| crystal | symmetry | case | theory | remark | result | expt. |
|---|---|---|---|---|---|---|
| tetragonal PtS | - | - | HSE06 | - | calculated VBM–CBM gap 1.63 eV | band gap 0.64 eV (tetragonal, B17, polycrystal, thermal gap, p-type) |
| Hf4CN3 | Pmmm | - | r2SCAN-L | - | density of states N(E) averaged over approximately EF ± 0.2 eV 0.291 states/eV per atom | - |
| KLiHgS2 | I-4m2 | - | PBEsol | - | atomic volume 22.5 Å^3/atom | - |
| CaSiN2 | I-42d | at 15 GPa | mBEEF | - | atomic volume 11.0 Å^3/atom | CaSiN2 (Pbca) at ambient pressure: volume 12.11 Å³/atom (150 K, diffraction) |
| MgTe | F-43m | +2% [110] uniaxial strain | DSH | - | calculated minimum direct band gap 3.635 eV | unstrained MgTe (F-43m): band gap 3.5 eV (quoted in the Experimental column of Table 1) |
| ZrTiNi2Ge4 | P4mm | under an applied pressure of 10 GPa | LDA | - | atomic volume 13.8 Å^3/atom | - |
| CdZn3Se4 | P-4m2 | -1.5% biaxial strain in the (110) plane | Stillinger-Weber (force field) | - | E(ε) − E(0) 3.056 meV/atom; average in-plane normal stress (+ tensile, − compressive) -1.381 GPa | - |
| LaNiN | P42/mmc | - | BEEF-vdW | - | ΔEf -0.85 eV atom⁻¹ | - |
| Rb2GaH5 | I4mm | lattice parameters set to Rb2AuH5 values | PBEsol | - | calculated minimum direct band gap 1.083 eV | - |
| VSn | P6/mmm | - | PBEsol+DMFT | - | largest screened d-shell local moment in the paramagnetic phase 0.481 Bohr magnetons; highest instantaneous on-site magnetic moment of the d electrons 1.982 Bohr magnetons; mass enhancement factor 1.561 | - |
| CrNi2Ag | P4/mmm | under an applied pressure of 2.5 GPa | PBEsol | without LO-TO splitting | highest optical phonon frequency at Γ 312 1/cm | - |
| InGaS2Te | Cc | - | r²SCAN | - | maximum phonon frequency at Γ (simulation cell) 366.1 1/cm; energy of mixing ΔE_mix (reference states: Ga2S2Te and In2S2Te, both in space group I41md) 1.345 meV/atom | - |